{"compound": "Ti3AlP4", "space_group": "P2/m", "method": "r²SCAN+rVV10", "cell volume per atom [Å³ per atom]": 17}
{"compound": "Nb4Si3", "space_group": "I4/mcm", "method": "r²SCAN", "cell volume per atom [Å³ per atom]": 17}
{"compound": "MgInAlO4", "space_group": "Pnma", "method": "r²SCAN", "cell volume per atom [Å³ per atom]": 12}
{"compound": "ZrCO4", "space_group": "P-1", "method": "r²SCAN+rVV10", "cell volume per atom [Å³ per atom]": 13}
{"compound": "SrPd2Bi", "space_group": "Pmmn", "method": "r²SCAN+rVV10", "cell volume per atom [Å³ per atom]": 24}
{"compound": "MgGa2GeO6", "space_group": "R-3m", "method": "r²SCAN", "cell volume per atom [Å³ per atom]": 11}
{"compound": "Mn2WO7", "space_group": "C2/m", "method": "r²SCAN+U+rVV10", "cell volume per atom [Å³ per atom]": 12}
{"compound": "Ga2GeO5", "space_group": "Cmcm", "method": "r²SCAN", "cell volume per atom [Å³ per atom]": 11}
{"compound": "AlTiS3", "space_group": "C2/m", "method": "r²SCAN+rVV10", "cell volume per atom [Å³ per atom]": 18}
{"compound": "Hf2Si3Bi2", "space_group": "Pm", "method": "r²SCAN+rVV10", "cell volume per atom [Å³ per atom]": 21}
{"compound": "trirutile-type NiTa2O6", "method": "r²SCAN", "cell volume per atom [Å³ per atom]": 11, "expt.": "volume = 11.33 Å³/atom (diffraction)"}
{"compound": "ScIn3O3", "space_group": "Cm", "method": "r²SCAN", "cell volume per atom [Å³ per atom]": 18}